Calculated properties

We ran r2SCAN meta-GGA on Cs$_2$Ba$_3$P$_4$O$_{14}$ (space group P2$_1$2$_1$2$_1$, #19) and found that its theoretical band gap is 5.5 eV.
We ran B3LYP on boron carbide (B$_4$C) (space group Cm, #8) and found that its theoretical band gap is 4.4 eV. When B4C (icosahedral, R-3m) is measured, the band gap is 2.0 eV.
When orthorhombic palladium disulfide (space group Pbca, #61) is calculated with optB88-vdW, the theoretical band gap is 0.0 eV. In the lab, it shows a band gap of 0.7 eV.
We ran B3LYP on rhombohedral LaAlO3 (space group R-3c) and found that its theoretical band gap is 5.9 eV. In experiments on LaAlO3 (R-3c), the band gap is 5.6 eV (single crystal, optical measurement).
We ran HSE06 hybrid DFT on wurtzite ZnO (space group P63mc) and found that its theoretical band gap is 2.5 eV. In the lab, it shows a band gap of 3.2 eV (300 K).
When rutile-type iron(II) fluoride is calculated with DFT (PBE), the theoretical band gap is 0.4 eV.
We ran PBE0 on weissbergite (TlSbS2) (space group P-1) and found that its theoretical band gap is 2.8 eV. Measurements on it find a band gap of 1.56 eV (300 K, indirect, reflectivity).
We ran DD-RSH-CAM on geikielite (magnesium titanate) (using the r²SCAN-relaxed structure) and found that its theoretical band gap is 6.8 eV. Experimentally, it has a band gap of 3.7 eV (298 K).
We ran B3LYP on beta-silver iodide (space group P6$_3$mc, #186) and found that its theoretical band gap is 2.8 eV. Experimentally, AgI (P63mc) has a band gap of 2.8 eV.
We ran PBE+D3 on Bi3O4Cl (space group C2/c) and found that its theoretical band gap is 2.3 eV. Experiment gives it an optical gap of 2.79 eV (at an unstated temperature, on a powder).
We ran r2SCANh on SrIn2O4 (space group Pnma) and found that its theoretical band gap is 3.4 eV. Experiment gives it a band gap of 3.67 eV (orthorhombic, powder, diffuse reflectance).
We ran G₀W₀@HSE06 on perovskite samarium scandate (using the r²SCAN-relaxed structure) (remark: 4f levels left out) and found that its theoretical band gap is 7.5 eV. Measurements on SmScO3 (Pnma) find an optical gap of 5.55 eV (from extrapolating the direct absorption edge, at an unstated temperature, by spectroscopic ellipsometry, on a film).
We ran r2SCAN, corrected for spin-orbit coupling on CuBa$_2$TeO$_6$ (space group C2/m, #12) and found that its theoretical band gap is 1.2 eV.
We ran r2SCAN0 on SnBa$_2$CsS$_4$Cl (space group P2$_1$/c, #14) (based on the r²SCAN-rVV10 crystal structure) and found that its theoretical band gap is 4.8 eV. Measurements on SnBa2CsS4Cl (α, monoclinic) find a band gap of 2.6 eV.
When beta-germanium nitride is calculated with OFR2, the theoretical band gap is 2.1 eV.
When calcite calcium carbonate (space group R$\bar{3}$c, #167) is calculated with revPBE, the theoretical band gap is 5.1 eV.